Compound, Symmetry, Functional, Remark, Formation energy from the elements [eV/atom], measured
SnSSe, Cm, PBE+D3(BJ), -, -0.44, -
TiNbO4, P-421m, MACE-MPA-0 (machine-learned potential), -, -2.88, -
ordered Ga0.5Al0.5, Pm, LDA, doubtful: it includes the strain energy of another functional's geometry, 0.05, -
sillimanite (Al2SiO5), -, r2SCAN, -, -3.26, "formation enthalpy = -623.7 kcal/mol (sillimanite, 298 K)"
ordered Si0.5Sn0.375Ge0.125, P-43m, r2SCAN, -, 0.14, -
Li3SbO4, I4/mmm, r2SCAN, -, -1.97, -
Li18Si3Ge5, P3m1, PET-OMat-S (machine-learned potential), -, -0.31, -
TaTi3Si4, Fmmm, PW91, -, -0.44, -
Ti2Ag, I4/mmm, PET-OMat-S (machine-learned potential), -, -0.08, "formation enthalpy = -6.901 kJ/mol (powder, direct synthesis calorimetry)"
Ni2As, P-62m, MACE-MPA-0 (machine-learned potential), -, -0.22, -
TiSi2O6, C2, r2SCAN, doubtful: it includes the strain energy of another functional's geometry, -3.09, -
InTe, R3m, r2SCAN+D3(BJ), doubtful: it includes the strain energy of another functional's geometry, -0.45, InTe (I4/mcm): formation enthalpy = -0.373 eV/atom (298 K)
HfNi2Si2, I4/mmm, PBE, doubtful: it includes the strain energy of another functional's geometry, -0.74, -
rock-salt sodium bromide, Fm-3m, LDA, -, -1.80, "formation enthalpy = -361 kJ/mol (cubic, 298 K)"
HfSi2N4, I-42d, MACE-MPA-0 (machine-learned potential), -, -1.16, -
In4Sb2AsP, P-42m, PET-OMat-S (machine-learned potential), -, -0.14, -
cubic silver orthophosphate, -, SevenNet-l3i5 (machine-learned potential), -, -1.07, "formation enthalpy = -990 kJ/mol, or -1.28 eV/atom (cubic, 298 K)"
orthorhombic dimolybdenum carbide, -, PET-MAD-S 1.6 (machine-learned potential), -, -0.16, "formation enthalpy = -0.181 eV/atom (orthorhombic, 298 K)"
Ga2AlInO6, R3, revPBE, doubtful: it includes the strain energy of another functional's geometry, -1.83, -
zirconium nitride, P63/mmc, MACE-MPA-0 (machine-learned potential), -, -1.41, "ZrN (fcc metal lattice, Fm-3m): formation enthalpy = -365.3 kJ/mol (298 K)"
ordered Al0.25Ga0.75Sb, P-43m, MS2, doubtful: it includes the strain energy of another functional's geometry, -0.15, -
HfSc3N4, Pm-3m, r2SCAN, -, -2.19, -
BaSrSbVO6, F-43m, PBEsol, -, -2.40, -
K4MgNi3F12, Im-3m, r2SCAN, not the ground state, -2.88, -